{"compound": "V2MnRu3 intermetallic", "space_group": "P4/mmm", "method": "AM05+SOC", "remark": "not the ground state", "magnetization M [μ_B/atom]": 0.71}
{"compound": "CoPt2Pd5 intermetallic", "space_group": "I4/mmm", "system": "AFM, alternating (110) planes", "method": "r2SCAN", "magnetization M [μ_B/atom]": 0.00}
{"compound": "ZrFePd2", "space_group": "I4/mmm", "method": "PBEsol+SOC", "magnetization M [μ_B/atom]": 0.60}
{"compound": "FeCo2PtN", "space_group": "P4/mmm", "system": "-1% biaxial strain in the (001) plane", "method": "PBEsol", "magnetization M [μ_B/atom]": 1.17}
{"compound": "Sr2Fe2O5", "space_group": "Pbcm", "system": "+0.8% uniaxial strain along [010]", "method": "r2SCAN+rVV10", "magnetization M [μ_B/atom]": 1.06}
{"compound": "strontium iron copper oxide Sr2FeCuO4", "space_group": "C2/m", "system": "P = 1.5 GPa", "method": "HSE06", "magnetization M [μ_B/atom]": 0.00}
{"compound": "CrMn2Cu", "space_group": "Fm-3m", "method": "PBEsol", "remark": "doubtful", "magnetization M [μ_B/atom]": 0.74}
{"compound": "Mg2NiCd intermetallic", "space_group": "Fm-3m", "system": "lattice fixed to that of Mg2NiCu", "method": "PBEsol", "magnetization M [μ_B/atom]": 0.00}
{"compound": "CaVIrGe2", "space_group": "I-4m2", "method": "LDA", "magnetization M [μ_B/atom]": 0.10}
{"compound": "TiCo", "space_group": "Pm-3m", "method": "WC", "remark": "doubtful: the cell isn't fully relaxed", "magnetization M [μ_B/atom]": 0.00}
{"compound": "NiCo2Cu2Al intermetallic", "space_group": "Imm2", "method": "r2SCAN", "magnetization M [μ_B/atom]": 0.61}
{"compound": "fergusonite gadolinium orthoniobate", "system": "uniaxial strain ε = +2% along [010]", "method": "PBEsol", "magnetization M [μ_B/atom]": 1.17}
{"compound": "Ni3Au4 intermetallic", "space_group": "I4/mmm", "method": "r2SCAN", "magnetization M [μ_B/atom]": 0.18}
{"compound": "V2Re2S3Te5", "space_group": "P3m1", "system": "on the lattice of Mo2Re2S3Te5", "method": "rVV10", "remark": "doubtful", "magnetization M [μ_B/atom]": 0.16}
{"compound": "Mn2Fe3Co2Pt intermetallic", "space_group": "C2/m", "method": "LDA", "magnetization M [μ_B/atom]": 2.18}
{"compound": "tin vanadium molybdenum sulfide SnVMoS6", "space_group": "P3m1", "method": "WC", "magnetization M [μ_B/atom]": 0.12}
{"compound": "Heusler TiCo2Al", "space_group": "Fm-3m", "system": "+3% uniaxial strain along [001], other dimensions held", "measured": "unstrained TiCo2Al (L2_1, Fm-3m): saturation moment per atom 0.177 μB", "method": "PBEsol", "magnetization M [μ_B/atom]": 0.24}
{"compound": "Fe3Ni2", "space_group": "R-3m", "measured": "Fe0.6Ni0.4 (alloy, Fm-3m): saturation moment per atom 1.78 μB (magnetisation)", "method": "PBEsol", "remark": "doubtful", "magnetization M [μ_B/atom]": 0.52}
{"compound": "Fe5Ge3", "space_group": "I4/mcm", "measured": "Fe5Ge3 (B8_2, P63/mmc): saturation moment per atom 1 μB (0 K)", "method": "PBEsol", "magnetization M [μ_B/atom]": 1.15}
{"compound": "Pt2Ni3 intermetallic", "space_group": "Immm", "method": "PBEsol", "remark": "doubtful", "magnetization M [μ_B/atom]": 0.53}
{"compound": "calcium iridium indium oxide Ca2IrInO6", "space_group": "C2/m", "method": "OFR2", "magnetization M [μ_B/atom]": 0.20}
{"compound": "C14H8Fe2N6O4S4", "space_group": "P-1", "system": "at 6 GPa", "method": "rVV10", "remark": "doubtful: the cell isn't fully relaxed", "magnetization M [μ_B/atom]": 0.05}
{"compound": "Cr2PdCu", "space_group": "P4/mmm", "method": "EV93", "magnetization M [μ_B/atom]": 0.00}
{"compound": "rutile vanadium(IV) oxide", "system": "shear strain of +1.5% between the [001] and [100] directions", "method": "LDA", "magnetization M [μ_B/atom]": 0.33}